DFT results

Formula & Space group & System & Functional & Result & measured \\
\hline
NiAgCu5 & R3m & - & HSE06 & volume 12.7 Å³/atom & - \\
Ga8N2AsP3Sb2 & C2 & - & evGW0@PBEsol & onset of strong absorption (10 per μm) 2.435 eV; reflectance at 589 nm 34.69 %; refractive index at 589 nm 3.855; extinction coefficient at 589 nm 0.198; refractive index at 193 nm 1.916; extinction coefficient at 193 nm 2.547 & - \\
NiOF$_{3}$ & C2/m & -2.4% uniaxial strain along [010], other dimensions held & PBEsol+DMFT & largest lasting moment of a d shell in the paramagnet 1.862 μB; largest instantaneous moment of a d shell 1.896 μB & - \\
ScNbO$_{4}$ & Cmmm & +1.6% uniaxial strain along [100], other dimensions held & GW (G₀W₀@r²SCAN) & calculated smallest direct gap 3.646 eV & ScNbO4 (P2/c): optical gap = 4.8 eV (from a fit with excitons, not a Tauc plot, at room temperature, by diffuse reflectance, on a powder) \\
CoPdNi$_{4}$ & C2/m & -3% uniaxial strain along [100] & r2SCAN & density of states within about 0.2 eV of the Fermi level 0.969 states/eV per atom; spin polarisation near the Fermi level -71.27 %; largest spin moment on one atom 2.015 μB; energy relative to the unstrained cell 4.350 meV/atom; uniaxial stress, positive in tension -3.963 GPa & - \\
Hf$_{3}$TiO$_{8}$ & P$\bar{4}$m2 & - & PBEsol & calculated smallest direct gap 2.306 eV & - \\
NbW$_{2}$S$_{3}$Te$_{2}$Se & Cm & - & LDA & density of states within about 0.2 eV of the Fermi level 0.365 states/eV per atom & - \\
Si$_{4}$Se$_{5}$O & C2/m & - & PBEsol & formation energy -0.24 eV/atom & - \\
Mg$_{2}$Sc$_{2}$Pd$_{3}$Pt$_{9}$ & I4/mmm & - & HSE06 & density of states within about 0.4 eV of the Fermi level 0.647 states/eV per atom & - \\
MnPt$_{3}$ & P6$_{3}$/mmc & - & r2SCAN & elastic constant C13 153.7 GPa; elastic constant C33 343.6 GPa; elastic constant C44 53.48 GPa; largest spin moment on one atom 4.151 μB; Poisson's ratio (Hill average) 0.350; longitudinal speed of sound in a polycrystal 4.243 km/s & MnPt3 (phase not stated): ordered moment = 3.6 μB (for Mn, 77 K, atomically ordered) \\
YFeCo & Imma & - & GAM & net magnetic moment 1.08 μB/atom & - \\
BaMgCu$_{2}$P$_{2}$ & P$\bar{3}$m1 & +1.5% biaxial strain in the (10-10) plane & SevenNet-0 (machine-learned potential) & energy relative to the unstrained cell 2.509 meV/atom; mean in-plane stress, positive in tension 1.392 GPa & - \\